compound  symmetry  case  measured  method  volume [Å³ per atom]
Cs3CuO (cesium copper oxide)  P6_3/mmc  under uniaxial strain of +1% in the [1-100] direction  -  GGA-PBEsol  36.7
Al2PBi  R3m  -  -  GGA-PBEsol  25.7
zinc fluoride  Fm-3m  -  ZnF2 (P42/mnm): volume = 11.55 Å³/atom (diffraction)  revPBE+D3(BJ)  10.9
VNbO4 (vanadium niobium oxide)  Cmmm  biaxially strained by +1% in the (100) plane  -  GGA-PBE  11.3
LiAsF6  R-3  -1% uniaxial strain along [11-20]  -  GGA-PBEsol  12.2
CdMg2ZnS3Se  Cm  -  -  r²SCAN  23.3
AuAg8In2Sb  Amm2  -  -  MACE-MPA-0 (machine-learned potential)  19.6
LaCo4B (lanthanum cobalt boride)  P6/mmm  -  -  GGA-PBE  13.0
SnSi2O6  C2  -1.5% uniaxial strain along [100]  -  rigid-ion Morse (force field)  14.7
ordered Mg0.5Zn0.5O  C2  under uniaxial strain of -0.75% in the [010] direction  -  rigid-ion Morse (force field)  11.9
Ga4C  P-43m  at 8 GPa  -  r²SCAN  14.5
Cu  Fm-3m  -  volume = 11.81 Å³/atom (diffraction)  GGA-PBE  11.9
TiCrC2 (titanium chromium carbide)  R-3m  biaxially strained by +1.5% in the (0001) plane  -  PET-OMat-S (machine-learned potential)  9.5
MgZnNBr  R3m  P = 1.5 GPa  -  MACE-MPA-0+D3(BJ) (machine-learned potential)  14.2
BaHfNi4Al6 intermetallic  P6/mmm  -  -  MACE-MPA-0 (machine-learned potential)  16.3
Ge7Si5  P3m1  -1.5% biaxial strain in the (10-10) plane  -  Tersoff (force field)  21.0
SnCSi2O8  C2  -1.5% biaxial strain in the (001) plane  -  MACE-MPA-0 (machine-learned potential)  12.4
PdNiGe2 (palladium nickel germanide)  P2_1/m  biaxially strained by +2% in the (001) plane  -  GGA-PBEsol  14.7
low cristobalite (silica)  -  -  volume = 14.27 Å³/atom (296 K, diffraction)  DFT-LDA  12.6
ordered Ge0.5Si0.5O2  P6_3mc  P = 5 GPa  -  rigid-ion Morse (force field)  18.2
Nb2AlC MAX phase  -  -  -  GGA-PBE  14.6
Cd2Zn3S4Se  R3m  -  -  GGA-PBEsol  22.0
TaAl5 intermetallic  P-3m1  -  -  DFT-LDA  16.1
ordered IrNiSi0.5Ge1.5  Pm  P = 16 GPa  -  AM05  12.9
GeSi2N4  Cc  -1.6% uniaxial strain along [010]  -  GGA-PBE  10.3
ordered Zr0.5Ti0.5Si  Pmmm  P = 12 GPa  -  optB88-vdW  15.2
LuTiGe (lutetium titanium germanide)  P4/nmm  -  -  MACE-MPA-0 (machine-learned potential)  19.8
B1 lithium chloride  -  biaxially strained by +0.8% in the (110) plane  unstrained LiCl (Fm-3m): volume = 17.00 Å³/atom (diffraction)  GGA-PBE  17.2
Fe3MnPt3Ni5 intermetallic  Pmmm  -  -  MACE-MPA-0 (machine-learned potential)  12.8
Na2HgSiO4  C222_1  -  -  r²SCAN  14.4
RuNiSi4 (ruthenium nickel silicide)  R-3m  -  -  optB86b-vdW  14.2
TaRuN2 (tantalum ruthenium nitride)  P-6  P = 6 GPa  -  MACE-MPA-0 (machine-learned potential)  10.6